Relaxed structures from a DFT study of As on O's site in Pb2ZrTiO6 (R3m)

They can include metastable forms and reference structures, such as a clean host or a free molecule. Learned potentials proposed many of the starting structures, and made any amorphous part.

A periodic cell (AsO35Pb12Ti6Zr6, charge +6, net moment 1 μB), relaxed in HSE06 with forces of up to 0.26 eV/Å left:
60
Lattice="5.7339 -6.621 -4.7477 -2.867 8.2762 -4.7477 5.7339 6.621 4.7477" pbc="T T T"
O 4.221 2.411 -7.683
Ti 2.849 1.63 -6.232
O 3.907 6.052 -5.661
O 2.878 3.318 -5.359
O 6.009 -1.664 -5.265
O 4.211 0.815 -5.208
O 1.331 5.838 -5.21
O 7.001 5.771 -5.228
Pb 6.102 3.255 -5.019
Zr 5.662 0.132 -4.163
Zr 2.978 4.815 -3.897
Zr 8.702 4.931 -3.801
O 7.171 3.993 -2.87
O 1.461 4.135 -2.873
O 4.494 4.058 -2.885
O 7.25 9.009 -2.862
Pb 5.964 -3.703 -2.828
O -1.258 4.139 -2.777
O 2.845 6.683 -2.821
O 8.489 6.682 -2.815
O 1.546 9.152 -2.829
O 4.312 9.165 -2.764
O 4.785 -1.152 -2.707
O 6.014 1.5 -2.709
Pb 0.324 6.445 -2.677
Pb 2.65 1.567 -2.57
Pb 5.875 6.772 -2.559
Pb 8.503 1.709 -2.502
Pb 2.8 11.448 -2.384
Ti 2.54 -1.687 -1.614
Ti 5.75 3.467 -1.646
Ti 2.952 8.155 -1.574
Ti 8.745 -1.633 -1.526
Ti -0.001 3.314 -1.517
As 5.296 -1.253 -1.067
O 2.962 -0.025 -0.67
O 8.421 0.006 -0.644
O 1.552 2.509 -0.614
O 5.884 5.032 -0.628
O 2.788 9.99 -0.555
O 4.154 12.529 -0.555
O 10.187 2.499 -0.479
O 4.42 2.594 -0.5
O 7.334 2.674 -0.53
O 1.479 7.523 -0.52
O 4.345 7.544 -0.536
O 7.141 7.536 -0.549
Pb 2.842 4.667 -0.314
Pb 8.363 4.932 -0.259
Pb 5.81 9.766 -0.148
Pb 2.864 14.831 -0.024
Pb 5.965 0.954 0.073
Zr 2.891 1.554 0.775
Zr 5.605 6.624 0.849
Zr 8.753 1.778 0.892
O 2.66 3.463 1.839
O 7.316 5.84 1.814
O 4.083 5.768 1.899
O 5.872 8.371 1.869
O 8.565 3.469 1.954

A periodic cell (AsO35Pb12Ti6Zr6, charge +4, net moment 1 μB), relaxed in HSE06:
60
Lattice="5.7339 -6.621 -4.7477 -2.867 8.2762 -4.7477 5.7339 6.621 4.7477" pbc="T T T"
O 4.145 2.508 -7.602
Ti 2.789 1.654 -6.314
O 4.166 5.971 -5.425
O 2.742 3.351 -5.335
O 5.818 -1.667 -5.203
O 4.109 0.873 -5.201
O 7.08 5.793 -5.179
O 1.3 5.821 -5.134
Pb 6.043 3.232 -4.877
Pb 0.222 3.244 -4.817
Zr 5.409 0.044 -4.049
Zr 2.998 4.941 -4.009
Zr 8.743 4.986 -3.883
O 7.149 4.09 -2.859
O 2.795 6.725 -2.861
O 5.821 1.675 -2.796
O 4.416 4.121 -2.821
O 1.432 4.201 -2.799
O 8.487 6.721 -2.827
O 4.205 9.081 -2.764
O 7.223 9.073 -2.831
O 4.292 -0.892 -2.696
Pb 0.329 6.479 -2.681
O 1.447 9.068 -2.739
Pb 5.872 -3.486 -2.622
Pb 2.655 1.413 -2.5
Pb 5.969 6.39 -2.53
Pb 8.658 2.1 -2.301
Ti 2.85 8.375 -1.708
Ti 5.732 3.183 -1.565
Ti 2.948 -1.692 -1.466
Ti -0.009 3.359 -1.456
Ti 8.735 -1.752 -1.442
Pb 2.931 4.41 -0.805
O 8.408 -0.003 -0.594
O 5.832 4.985 -0.571
O 7.001 7.563 -0.579
O 2.8 9.959 -0.552
O 4.227 12.501 -0.554
O 2.747 0.007 -0.512
O 1.472 2.52 -0.542
O 4.343 2.513 -0.499
O 10.099 2.521 -0.456
O 7.188 2.568 -0.493
O 1.357 7.515 -0.527
Pb 5.908 -0.124 -0.269
O 3.9 7.33 -0.242
Pb 0.185 -0.04 -0.098
Pb 8.376 4.816 -0.06
As 2.598 6.605 0.754
Zr 8.645 1.566 0.871
Zr 2.888 1.658 0.917
Zr 5.729 6.596 0.86
O 8.466 3.384 1.929
O 2.696 3.454 1.941
O 4.089 5.827 1.902
O 7.247 5.813 1.879
O 5.838 8.38 1.903
O 4.436 10.754 1.983
Pb 5.993 3.257 2.246

A periodic cell (AsO35Pb12Ti6Zr6, charge +6, net moment 1 μB), relaxed in DD-RSH-CAM with forces of up to 0.13 eV/Å left:
60
Lattice="5.7339 -6.621 -4.7477 -2.867 8.2762 -4.7477 5.7339 6.621 4.7477" pbc="T T T"
O 4.204 2.437 -7.687
Ti 2.844 1.63 -6.231
O 3.923 6.053 -5.666
O 2.869 3.316 -5.359
O 5.99 -1.658 -5.304
O 1.363 5.874 -5.251
O 4.201 0.82 -5.227
O 7.026 5.769 -5.245
Pb 6.115 3.256 -4.967
Zr 5.666 0.143 -4.19
Zr 2.983 4.805 -3.892
Zr 8.71 4.933 -3.78
O 7.163 4.028 -2.859
O 1.45 4.141 -2.898
O 4.485 4.079 -2.862
O 7.25 9.02 -2.863
O 1.55 9.154 -2.855
Pb 5.975 -3.718 -2.813
O 6.013 1.56 -2.787
O 2.841 6.684 -2.828
O 8.497 6.699 -2.833
O 4.309 9.166 -2.769
O 4.845 -1.122 -2.709
Pb 0.36 6.429 -2.669
Pb 2.634 1.553 -2.543
Pb 8.492 1.702 -2.473
Pb 5.868 6.772 -2.533
Pb 2.793 11.444 -2.345
Ti 5.743 3.465 -1.651
Ti 2.543 -1.688 -1.596
Ti 2.952 8.149 -1.576
Ti 8.763 -1.636 -1.527
Ti -0.013 3.321 -1.513
As 5.346 -1.248 -1.09
O 2.917 -0.023 -0.667
O 8.442 -0.009 -0.662
O 1.548 2.527 -0.622
O 5.884 5.016 -0.616
O 1.472 7.522 -0.564
O 7.137 7.53 -0.564
O 4.171 12.5 -0.553
O 10.18 2.504 -0.477
O 4.422 2.584 -0.513
O 7.324 2.656 -0.543
O 4.339 7.531 -0.543
O 2.776 9.979 -0.548
Pb 2.833 4.643 -0.298
Pb 8.34 4.916 -0.226
Pb 5.814 9.753 -0.111
Pb 2.854 14.814 0
Pb 5.943 0.959 0.102
Zr 2.88 1.554 0.779
Zr 5.598 6.615 0.85
Zr 8.752 1.786 0.902
O 2.667 3.461 1.831
O 7.304 5.828 1.833
O 8.565 3.486 1.94
O 4.094 5.757 1.905
O 5.875 8.364 1.866
O 4.465 10.734 1.971

A periodic cell (AsO35Pb12Ti6Zr6, charge +4, net moment 1 μB), relaxed in DD-RSH-CAM:
60
Lattice="5.7339 -6.621 -4.7477 -2.867 8.2762 -4.7477 5.7339 6.621 4.7477" pbc="T T T"
O 4.139 2.525 -7.613
Ti 2.784 1.656 -6.308
O 4.205 5.954 -5.403
O 2.751 3.352 -5.337
O 5.793 -1.655 -5.231
O 4.116 0.886 -5.225
O 1.326 5.836 -5.163
O 7.112 5.802 -5.197
Pb 6.045 3.233 -4.853
Pb 0.232 3.236 -4.786
Zr 5.385 0.055 -4.058
Zr 3.003 4.939 -4.004
Zr 8.751 4.985 -3.877
O 7.146 4.099 -2.869
O 2.791 6.736 -2.878
O 5.795 1.704 -2.827
O 4.41 4.132 -2.811
O 1.423 4.215 -2.812
O 8.493 6.728 -2.833
O 4.192 9.081 -2.773
O 7.23 9.08 -2.826
O 4.235 -0.867 -2.735
Pb 0.341 6.469 -2.669
O 1.455 9.066 -2.748
Pb 5.902 -3.498 -2.597
Pb 2.645 1.392 -2.476
Pb 5.982 6.373 -2.511
Pb 8.65 2.092 -2.286
Ti 2.84 8.383 -1.707
Ti 5.723 3.182 -1.567
Ti 2.951 -1.692 -1.464
Ti 8.755 -1.752 -1.443
Ti -0.024 3.362 -1.45
Pb 2.924 4.394 -0.807
O 8.429 -0.014 -0.579
O 5.834 4.979 -0.574
O 7.017 7.555 -0.576
O 2.8 9.955 -0.561
O 2.74 0.005 -0.519
O 1.47 2.542 -0.546
O 4.335 2.524 -0.512
O 10.093 2.52 -0.464
O 7.183 2.557 -0.518
O 1.368 7.512 -0.537
O 4.252 12.482 -0.546
Pb 5.947 -0.146 -0.241
O 3.884 7.329 -0.247
Pb 0.182 -0.046 -0.071
Pb 8.363 4.807 -0.032
As 2.589 6.611 0.739
Zr 8.646 1.562 0.887
Zr 2.898 1.659 0.923
Zr 5.72 6.596 0.862
O 8.456 3.389 1.918
O 4.066 5.84 1.886
O 7.222 5.806 1.882
O 5.841 8.379 1.897
O 2.711 3.443 1.952
O 4.431 10.736 1.984
Pb 5.995 3.259 2.274

A periodic cell (AsO35Pb12Ti6Zr6, charge +7), relaxed in HSE06:
60
Lattice="5.7339 -6.621 -4.7477 -2.867 8.2762 -4.7477 5.7339 6.621 4.7477" pbc="T T T"
O 4.215 2.425 -7.667
Ti 2.845 1.623 -6.244
O 3.906 6.057 -5.612
O 2.847 3.315 -5.354
O 6.005 -1.681 -5.238
O 4.197 0.785 -5.21
O 7.02 5.8 -5.215
O 1.358 5.947 -5.142
Pb 6.116 3.236 -4.977
Zr 5.678 0.138 -4.166
Zr 2.965 4.785 -3.883
Zr 8.702 4.921 -3.809
O 1.434 4.162 -2.861
O 7.216 8.979 -2.86
O 1.608 9.129 -2.928
O 4.261 9.174 -2.891
Pb 5.969 -3.695 -2.813
O 6.022 1.575 -2.783
O 4.449 4.03 -2.823
O 7.177 4.029 -2.813
O -1.248 4.143 -2.783
O 2.884 6.668 -2.808
O 8.528 6.682 -2.823
Pb 0.269 6.431 -2.685
O 4.88 -1.077 -2.621
Pb 2.643 1.554 -2.583
Pb 5.864 6.782 -2.583
Pb 8.531 1.672 -2.483
Pb 2.775 11.478 -2.376
Ti 5.754 3.453 -1.662
Ti 2.544 -1.664 -1.605
Ti 2.937 8.12 -1.601
Ti 8.751 -1.638 -1.538
Ti -0.004 3.316 -1.528
As 5.361 -1.222 -1.009
O 2.924 -0.01 -0.669
O 8.338 -0.008 -0.702
O 1.576 2.53 -0.62
O 5.872 4.994 -0.593
O 1.482 7.514 -0.558
O 7.169 7.47 -0.558
O 4.373 7.577 -0.574
O 2.771 9.997 -0.564
O 4.17 12.525 -0.551
O 4.506 2.463 -0.469
O 10.174 2.475 -0.511
O 7.258 2.55 -0.487
Pb 2.787 4.678 -0.344
Pb 8.327 5.039 -0.307
Pb 5.787 9.76 -0.13
Pb 2.858 14.813 -0.026
Pb 5.959 0.94 0.081
Zr 2.871 1.556 0.767
Zr 5.596 6.611 0.827
Zr 8.78 1.84 0.902
O 7.321 5.84 1.807
O 2.656 3.469 1.853
O 4.079 5.786 1.899
O 5.885 8.371 1.852
O 8.641 3.487 1.988

A periodic cell (AsO35Pb12Ti6Zr6, charge +7), relaxed in DD-RSH-CAM:
60
Lattice="5.7339 -6.621 -4.7477 -2.867 8.2762 -4.7477 5.7339 6.621 4.7477" pbc="T T T"
O 4.201 2.446 -7.675
Ti 2.843 1.624 -6.243
O 3.92 6.046 -5.611
O 2.846 3.31 -5.351
O 6.003 -1.664 -5.281
O 4.186 0.794 -5.223
O 7.036 5.792 -5.229
O 1.374 5.98 -5.177
Pb 6.139 3.247 -4.946
Zr 5.673 0.158 -4.191
Zr 2.974 4.773 -3.882
Zr 8.704 4.922 -3.788
O 1.43 4.168 -2.879
O 7.211 8.99 -2.858
O 1.62 9.129 -2.944
O 4.264 9.166 -2.899
Pb 5.987 -3.716 -2.797
O 6.027 1.609 -2.83
O 4.44 4.043 -2.798
O 7.169 4.042 -2.81
O -1.246 4.136 -2.785
O 2.876 6.663 -2.801
O 8.526 6.696 -2.833
Pb 0.29 6.402 -2.679
O 4.936 -1.053 -2.633
Pb 2.612 1.545 -2.574
Pb 5.862 6.792 -2.561
Pb 8.516 1.655 -2.454
Pb 2.789 11.473 -2.345
Ti 5.751 3.45 -1.659
Ti 2.538 -1.658 -1.583
Ti 8.767 -1.653 -1.55
Ti 2.934 8.112 -1.608
Ti -0.017 3.317 -1.523
As 5.403 -1.229 -1.034
O 2.879 0.002 -0.668
O 8.341 -0.032 -0.744
O 1.571 2.549 -0.621
O 5.886 4.982 -0.585
O 1.479 7.523 -0.582
O 7.17 7.466 -0.566
O 4.373 7.567 -0.58
O 2.769 9.997 -0.557
O 4.512 2.449 -0.482
O 7.251 2.522 -0.496
O 10.169 2.493 -0.5
O 4.176 12.518 -0.54
Pb 2.773 4.659 -0.34
Pb 8.303 5.05 -0.274
Pb 5.778 9.746 -0.105
Pb 2.846 14.801 -0.004
Pb 5.952 0.935 0.097
Zr 2.872 1.547 0.767
Zr 5.584 6.602 0.83
Zr 8.779 1.863 0.921
O 2.652 3.467 1.845
O 7.318 5.843 1.818
O 4.096 5.766 1.896
O 5.883 8.369 1.85
O 8.619 3.506 1.989

A periodic cell (AsO35Pb12Ti6Zr6, charge +6, atomic moments summing to 0.9 μB), relaxed in r2SCAN with forces of up to 0.12 eV/Å left:
60
Lattice="5.7339 -6.621 -4.7477 -2.867 8.2762 -4.7477 5.7339 6.621 4.7477" pbc="T T T"
O 4.22 2.401 -7.667
Ti 2.853 1.62 -6.26
O 3.903 6.035 -5.654
O 2.853 3.323 -5.358
O 6.004 -1.674 -5.224
O 4.212 0.818 -5.192
O 1.314 5.829 -5.185
O 7.013 5.764 -5.212
Pb 6.088 3.246 -5.058
Zr 5.671 0.122 -4.138
Zr 2.969 4.805 -3.905
Zr 8.702 4.924 -3.821
Pb 5.925 -3.691 -2.86
O 0.158 1.75 -2.871
O 7.171 3.996 -2.875
O 4.489 4.058 -2.887
O 7.252 9.001 -2.862
O -1.264 4.135 -2.77
O 1.452 4.147 -2.842
O 2.845 6.693 -2.828
O 8.494 6.68 -2.809
O 1.531 9.158 -2.795
O 4.75 -1.162 -2.684
O 5.993 1.517 -2.665
Pb 0.304 6.46 -2.671
O 4.321 9.167 -2.735
Pb 2.672 1.571 -2.593
Pb 5.867 6.736 -2.568
Pb 8.533 1.711 -2.526
Pb 2.804 11.483 -2.402
Ti 5.761 3.432 -1.662
Ti 2.57 -1.687 -1.632
Ti 2.954 8.169 -1.582
Ti 8.728 -1.648 -1.528
Ti 0.018 3.314 -1.543
As 5.292 -1.244 -1.035
O 2.963 -0.017 -0.655
O 8.398 0.015 -0.637
O 1.554 2.508 -0.601
O 5.889 5.034 -0.625
O 2.796 9.992 -0.556
O 4.154 12.535 -0.561
O 10.192 2.469 -0.487
O 4.406 2.611 -0.477
O 7.344 2.687 -0.531
O 1.483 7.528 -0.488
O 4.347 7.547 -0.519
O 7.131 7.533 -0.549
Pb 2.85 4.691 -0.335
Pb 8.386 4.932 -0.292
Pb 5.815 9.759 -0.194
Pb 5.956 0.957 0.08
Zr 2.882 1.568 0.776
Zr 5.621 6.614 0.831
Zr 8.751 1.752 0.865
O 7.347 5.857 1.798
O 2.655 3.481 1.857
O 8.584 3.454 1.947
O 4.083 5.78 1.91
Pb 5.739 6.553 4.679

A periodic cell (AsO35Pb12Ti6Zr6, charge +4, atomic moments summing to 0.8 μB), relaxed in r2SCAN with forces of up to 0.21 eV/Å left:
60
Lattice="5.7339 -6.621 -4.7477 -2.867 8.2762 -4.7477 5.7339 6.621 4.7477" pbc="T T T"
O 4.144 2.511 -7.592
Ti 2.798 1.645 -6.331
O 4.148 5.985 -5.43
O 2.739 3.352 -5.326
O 5.839 -1.67 -5.181
O 4.122 0.878 -5.186
O 7.075 5.781 -5.16
O 1.294 5.814 -5.1
Pb 0.211 3.245 -4.865
Pb 6.025 3.222 -4.912
Zr 5.429 0.027 -4.039
Zr 2.992 4.941 -4.022
Zr 8.73 4.976 -3.894
O 5.852 1.659 -2.781
O 4.422 4.115 -2.824
O 7.138 4.101 -2.838
O 1.429 4.2 -2.789
O 2.803 6.73 -2.847
O 8.484 6.718 -2.814
O 4.211 9.091 -2.755
O 7.221 9.08 -2.817
Pb 5.851 -3.485 -2.664
O 4.295 -0.886 -2.672
Pb 0.297 6.478 -2.692
O 1.436 9.072 -2.719
Pb 2.681 1.426 -2.516
Pb 5.943 6.396 -2.549
Pb 8.663 2.107 -2.313
Ti 2.858 8.357 -1.695
Ti 5.74 3.183 -1.577
Ti 8.725 -1.75 -1.46
Ti 2.937 -1.698 -1.479
Ti 0.004 3.348 -1.477
Pb 2.937 4.417 -0.812
O 8.397 0.012 -0.607
O 5.831 4.99 -0.56
O 7.004 7.565 -0.565
O 4.212 12.507 -0.557
O 2.741 0.004 -0.493
O 1.477 2.507 -0.539
O 4.352 2.501 -0.485
O 7.198 2.591 -0.473
O 1.36 7.508 -0.517
O 2.795 9.949 -0.528
O 10.106 2.515 -0.446
Pb 5.881 -0.108 -0.287
O 3.911 7.328 -0.235
Pb 0.184 -0.041 -0.14
Pb 8.389 4.815 -0.09
As 2.596 6.591 0.773
Zr 8.641 1.568 0.857
Zr 2.891 1.658 0.897
Zr 5.74 6.594 0.851
O 8.473 3.391 1.94
O 2.684 3.466 1.939
O 4.118 5.816 1.926
O 7.265 5.818 1.893
O 5.84 8.389 1.912
O 4.438 10.768 1.995
Pb 5.973 3.259 2.208

A periodic cell (AsO35Pb12Ti6Zr6, charge +6, atomic moments summing to 0.9 μB), relaxed in r2SCAN with forces of up to 0.13 eV/Å left:
60
Lattice="5.7339 -6.621 -4.7477 -2.867 8.2762 -4.7477 5.7339 6.621 4.7477" pbc="T T T"
O 4.128 2.516 -7.527
Ti 2.818 1.618 -6.257
O 4.278 0.809 -5.32
O 7.221 5.836 -5.284
O 2.793 3.244 -5.193
Pb 5.737 3.192 -5.205
O 1.315 5.649 -5.189
O 4.387 5.809 -5.193
O 4.422 -4.003 -5.112
Zr 3.042 4.947 -4.109
Zr 5.559 -0.047 -3.857
Zr 8.559 4.915 -3.887
O 4.174 8.877 -2.998
O 4.205 -1.064 -2.852
O 5.67 1.679 -2.892
O 7.037 4.012 -2.928
O -1.129 4.246 -2.888
Pb -0.401 6.656 -2.889
O 8.584 6.69 -2.87
O 7.217 -0.789 -2.781
O 0.138 1.869 -2.846
O 7.151 9.013 -2.805
Pb 5.73 -3.463 -2.686
Pb 8.401 1.387 -2.66
O 4.142 4.017 -2.667
O 1.427 9.011 -2.734
O 2.337 6.349 -2.64
Pb 2.863 1.68 -2.48
Pb 5.772 6.701 -2.513
Ti 5.817 3.259 -1.73
Ti 8.607 -1.653 -1.554
Ti 2.953 8.503 -1.648
Ti 2.9 -1.69 -1.524
Ti -0.096 3.204 -1.53
As 2.007 5.921 -0.985
O 0.392 5.174 -0.865
O 7.155 2.329 -0.673
O 4.262 7.386 -0.663
O 8.745 -0.007 -0.597
O 1.546 2.674 -0.649
O 7.175 7.326 -0.575
O 2.999 9.958 -0.582
O 2.855 -0.065 -0.543
O 4.401 2.251 -0.521
O 5.826 4.861 -0.545
O 4.295 12.416 -0.512
O 1.513 7.498 -0.41
Pb 5.685 10.116 -0.366
Pb 5.694 0.208 -0.313
Pb 11.252 -0.17 -0.182
Pb 8.339 5.004 -0.114
Pb 3.685 4.317 0.145
Zr 2.791 1.507 0.844
Zr 8.591 1.649 0.781
Zr 5.728 6.778 0.831
O 4.275 5.748 1.898
O 7.192 5.713 1.868
O 2.791 3.289 2.015
O 8.439 3.276 1.983
Pb 5.929 3.522 2.285
